{"compound": "LiGaVO4", "space_group": "C2/m", "method": "HSE06 hybrid DFT", "maximum absolute site-projected moment within V spheres [Bohr magnetons]": 0.81}
{"compound": "Co2InBr8", "space_group": "C2/m", "method": "HSE06 hybrid DFT", "maximum absolute site-projected moment within Co spheres [Bohr magnetons]": 2.63, "maximum absolute site-projected moment within Br spheres [Bohr magnetons]": 0.21}
{"compound": "CrZrTaO6", "space_group": "P4_2nm", "method": "HSE06 hybrid DFT", "maximum absolute site-projected moment within Cr spheres [Bohr magnetons]": 2.48}
{"compound": "CsCeMo2O8", "space_group": "P-3m1", "method": "HSE06 hybrid DFT", "maximum absolute site-projected moment within Ce spheres [Bohr magnetons]": 0.94}
{"compound": "NaFeF3", "space_group": "Cmcm", "experiment": "NaFeF3 (Pnma): ordered moment 4.246 μB (for Fe, 2 K, neutron powder diffraction)", "method": "HSE06 hybrid DFT", "maximum absolute site-projected moment within Fe spheres [Bohr magnetons]": 3.48}
{"compound": "Bi2RuO6", "space_group": "C2/m", "method": "HSE06 hybrid DFT", "maximum absolute site-projected moment within Ru spheres [Bohr magnetons]": 0.82}
{"compound": "Cs2RhBr2F4", "space_group": "I4/mmm", "method": "HSE06 hybrid DFT", "maximum absolute site-projected moment within Rh spheres [Bohr magnetons]": 0.65}
{"compound": "MnGe3Br8", "space_group": "R-3m", "method": "HSE06 hybrid DFT", "maximum absolute site-projected moment within Mn spheres [Bohr magnetons]": 4.57}
{"compound": "Tb2CuB8O16", "space_group": "P2_1/c", "method": "HSE06 hybrid DFT", "remark": "4f moments left out", "maximum absolute site-projected moment within Cu spheres [Bohr magnetons]": 0.78}
{"compound": "CsRbCuBr4", "space_group": "P21/m", "method": "HSE06 hybrid DFT", "maximum absolute site-projected moment within Cu spheres [Bohr magnetons]": 0.60}
{"compound": "Fr3MnO4", "space_group": "Imm2", "method": "HSE06 hybrid DFT", "maximum absolute site-projected moment within Mn spheres [Bohr magnetons]": 1.58}
{"compound": "MnHfBr6", "space_group": "P-31c", "method": "HSE06 hybrid DFT", "maximum absolute site-projected moment within Mn spheres [Bohr magnetons]": 4.55}
{"compound": "Cs2PtPa3O12", "space_group": "R-3m", "method": "HSE06 hybrid DFT", "maximum absolute site-projected moment within Pt spheres [Bohr magnetons]": 0.89, "maximum absolute site-projected moment within O spheres [Bohr magnetons]": 0.24}
{"compound": "CoTcO4Cl", "space_group": "P-1", "method": "HSE06 hybrid DFT", "maximum absolute site-projected moment within Co spheres [Bohr magnetons]": 2.59}
{"compound": "C10H18CuN4O14P4", "space_group": "P-1", "method": "HSE06 hybrid DFT", "maximum absolute site-projected moment within Cu spheres [Bohr magnetons]": 0.77}
{"compound": "NaFeInF6", "space_group": "P4_2nm", "method": "HSE06 hybrid DFT", "maximum absolute site-projected moment within Fe spheres [Bohr magnetons]": 3.49}